Calculated properties

* monoclinic InB3P2Sb2 (C2): r2SCAN+rVV10 atomic volume 17.6 Å³/atom
* tetragonal Ti4MoPt (P4/mmm): PBEsol atomic volume 15.6 Å³/atom
* cubic Cs2KAlCl6 (Fm-3m): PET-OMAD-S (machine-learned potential) atomic volume 29.3 Å³/atom
* HP1-SiS2, P = 2 GPa: rVV10 atomic volume 21.3 Å³/atom [experiment: SiS2 (I-42d) at ambient pressure: volume = 21.34 Å³/atom (diffraction)]
* orthorhombic CdPb2S3 (Immm), (001)-plane biaxial strain: +1.6%: r2SCAN atomic volume 25.0 Å³/atom
* tetragonal NbRh2Pt (P4/mmm): r2SCAN atomic volume 14.8 Å³/atom
* In4NP2As (P3m1): LDA atomic volume 22.8 Å³/atom
* rhombohedral NaBe4P3 (R-3m): rVV10 atomic volume 14.5 Å³/atom
* Ca2PdZn3 (R-3m): HSE06 atomic volume 20.0 Å³/atom
* trigonal BaNiZnF6 (P312): PBEsol atomic volume 15.1 Å³/atom
* monoclinic InGa2BSb4 (Pm), (001)-plane biaxial strain: +3%: MACE-MPA-0 (machine-learned potential) atomic volume 29.5 Å³/atom
* rhombohedral InGa3Sb2As2 (R3m): r2SCAN+SOC atomic volume 27.2 Å³/atom
* orthorhombic KHg2InSe4 (I222): PBEsol atomic volume 30.1 Å³/atom
* zinc-blende PbTe: AFQMC atomic volume 47.1 Å³/atom [experiment: PbTe (Fm-3m): volume = 33.61 Å³/atom (298 K, diffraction)]
* orthorhombic Li2HgGeS2Te2 (Fmm2): WC atomic volume 25.1 Å³/atom
* trigonal MgHgZn2Se4 (P3m1): BEEF-vdW atomic volume 26.7 Å³/atom
* tetragonal TaAgAl (P4/nmm): r2SCAN atomic volume 17.1 Å³/atom
* orthorhombic ZrIr2 (Cmmm): r2SCAN+rVV10 atomic volume 16.1 Å³/atom [experiment: ZrIr2 (Fd-3m): volume = 16.61 Å³/atom (diffraction)]
* B1 InAs, ε_[110] = -3%, uniaxial: optB88-vdW atomic volume 24.1 Å³/atom [experiment: unstrained InAs (F-43m): volume = 27.79 Å³/atom (diffraction)]
* orthorhombic SrPbSn2O6 (Imm2): PBEsol atomic volume 13.4 Å³/atom
* Al6MoWCo4 (I4/mmm): PET-OMat-S (machine-learned potential) atomic volume 12.8 Å³/atom
* tetragonal Zr2CuGe (P4/mmm): HSEsol atomic volume 17.4 Å³/atom
* tetragonal TaPO5 (P4/nmm), P = 5 GPa: PET-OMAD-S (machine-learned potential) atomic volume 11.5 Å³/atom [experiment: TaPO5 (P21/c) at ambient pressure: volume = 14.08 Å³/atom (diffraction)]
* orthorhombic WPd2 (Immm): TM atomic volume 14.8 Å³/atom